Task: estimate the r2SCAN+rVV10 result for trigonal ordered WS₀.₅Se₁.₅ (P3m1) (ε_[11̄00] = -0.75%, uniaxial).
Answer: calculated band-gap energy 1.1 eV

Task: estimate the PBE result for tetragonal NiCuIn₄ (I422).
Answer: volume 20 Å3/atom

Q: What does PBE give for tetragonal Ba₂SnZrO₆ (P4/mmm)?
A: The formation energy per atom is -2.8 eV/atom.

Task: estimate the PBEsol result for tetragonal PbAl₂ZrO₆ (P4/mmm) (at 4 GPa).
Answer: cell parameter a 3.672 Å, unit-cell parameter c 7.416 Å, density ρ 7.446 g/cc, nearest-neighbor distance averaged over all atoms 1.978 Å, shortest Pb–neighbor distance in the first coordination shell 2.596 Å and longest Pb bond length in the first coordination shell 2.804 Å

Task: estimate the LDA result for PbZnSeTe (P3m1).
Answer: volume 30 Å3/atom

Task: estimate the revPBE+D3(BJ) result for CdHgSeTe (P3m1).
Answer: formation energy per atom -0.2 eV/atom

Q: What does PBE give for tetragonal Na₂HgO₂ (I4/mmm)?
A: The volume is 16 Å3/atom.
Measurements on it find a volume of 15.49 Å³/atom (diffraction).

Q: What does vdW-DF-cx give for rhombohedral ordered Sc₀.₅Al₀.₅N (R3̄m) (remark: without LO-TO splitting)?
A: The ω_max(Γ) is 681 cm-1.

Q: What does r²SCAN give for Al4PAs3 (Amm2)?
A: The formation energy per atom is -0.7 eV/atom.

Q: What does PBE give for LiNbMoO6 (R3)?
A: The bulk elastic modulus is 62 GPa.

Q: What does SCAN give for rhombohedral SnSb₇ (R3m) (ε_[112̄0] = +1%, uniaxial)?
A: The volume is 29 Å3/atom.

Task: estimate the RPBE result for tetragonal Ba₂RuTaO₆ (P4/mmm).
Answer: D(E) averaged from about 0.2 eV below to about 0.2 eV above EF 0.288 states/eV per atom, spin polarization P close to the Fermi level -38.56 % and maximum local spin moment 0.759 μ_B

Q: What does LDA give for a 2D sheet of SnS (uniaxially strained by +3.2% along a shortest lattice vector) (remark: doubtful: the k-points may have missed a band edge, or a crossing of bands)?
A: The calculated band-gap energy is 1.0 eV.

Q: What does PBEsol give for SiC (P63/mmc)?
A: The D(E) averaged from about 0.2 eV below to about 0.2 eV above EF is 0.108 states/eV per atom.

Task: estimate the PBE result for tetragonal LaYPt₄Ga₄ (P4mm) (+2% biaxial strain parallel to (001)) (remark: doubtful).
Answer: DOS at the Fermi level 0.668 states/eV per atom

Task: estimate the PBE result for monoclinic ordered PbS₀.₇₅Te₀.₂₅ (Cm) (P1 ordering, 46% unlike pairs).
Answer: volume 30 Å3/atom

Task: estimate the r²SCAN result for tetragonal Zr₃GeO₈ (P4/mmm).
Answer: density ρ 6.213 g/cc, nearest-neighbor distance averaged over all atoms 2.165 Å, cell parameter a 3.550 Å, unit-cell parameter c 10.06 Å and average distance from the Ge site to its 8 nearest neighbors 2.135 Å

Q: What does PBEsol give for trigonal In₃GaAl₂Sb₆ (P3m1) (-1.5% biaxial strain in (112̄0), no Poisson relaxation)?
A: The energy difference ΔE with respect to the unstrained lattice is 5.912 meV atom⁻¹ and the mean in-plane normal stress in the tension-positive convention is -1.805 GPa.

Task: estimate the PET-MAD-S 1.6 (machine-learned potential) result for rhombohedral ordered LiTa₀.₅Nb₀.₅O₃ (R3̄) (ε_[112̄0] = +3%, uniaxial).
Answer: energy difference ΔE with respect to the unstrained lattice 6.219 meV atom⁻¹ and tension-positive uniaxial stress 6.332 GPa

Task: estimate the r2SCAN+D3(BJ) result for tetragonal H₂S (P4₂nm) (remark: doubtful).
Answer: cell parameter a 4.600 Å and unit-cell parameter c 4.039 Å

Task: estimate the r²SCAN result for orthorhombic TaMo (Cmmm) (+1.6% biaxial strain parallel to (001)).
Answer: D(E) averaged from about 0.2 eV below to about 0.2 eV above EF 0.712 states/eV per atom and average electron speed at the Fermi level 6.630 10⁵ m/s

Task: estimate the LDA result for 2H-SnS2 (P-3m1) (-0.8% biaxial strain in the (0001) plane).
Answer: calculated band-gap energy 1.1 eV
As measured, unstrained SnS2 (berndtite, P-3m1) has a band gap of 2.1 eV.

Q: What does PBE+rVV10L give for rock-salt ScN (Fm3̄m)?
A: The D(E) averaged from about 0.2 eV below to about 0.2 eV above EF is 0.024 states/eV per atom, the G_VRH is 159.7 GPa, the E_VRH is 380.0 GPa, the elastic stiffness constant C11 is 404.9 GPa, the elastic stiffness constant C12 is 103.9 GPa and the elastic stiffness constant C44 is 166.1 GPa.

Q: What does WC+SOC give for CsCl-type CoFe?
A: The magnetic moment is 2.2 μ_B/atom.
Experimentally, CoFe (Pm-3m) has a saturation moment per atom of 2.5 μB (0 K).